Computed values

compound  symmetry  functional  calculated band gap E_g [eV]  expt.
GaAlPSe  R3m  HSE06  1.88  -
LaRh3B2  P6/mmm  r²SCAN  0.00  band gap = 0 eV (a metal, no gap)
half-Heusler NiYSb  -  HSE06  0.44  -
rhombohedral Bi2Pb2Ca3O12  R-3  HSE06  2.69  -
trigonal V2Ba2NaKO8  P-3m1  DD-r2SCANH with spin-orbit coupling  7.08  -
Ba5Nb2O10  Cmc21  HSE06  4.17  -
rhombohedral ZnCaO2  R-3m  r²SCAN  3.40  -
rhombohedral potassium iodate  R3m  G0W0 with spin-orbit coupling  4.50  KIO3 (P1): optical gap = 4.02 eV (single crystal, 298 K, optical absorption edge)
monoclinic AlTlS2  C2/c  HSE06  2.88  -
trigonal Ru5TcCr3Ge3  P3m1  PBEsol  0.00  -
orthorhombic Cu4SrBaSe4  Pmn2_1  HSE06  1.60  -
trigonal BeSiAsI  P-3m1  HSE06+D3  0.27  -
rhombohedral Ba2OTe  R-3m  HSE06  1.73  Ba2OTe (P4/nmm): band gap = 2.93 eV (single crystal, optical absorption edge)
α-SnS  Pnma  HSE06  1.36  band gap = 1.01 eV (powder, diffuse reflectance spectroscopy)
Cu3PS4  Pmn21  HSE06  2.24  -
K2Pb2O3  I213  HSE06  2.34  -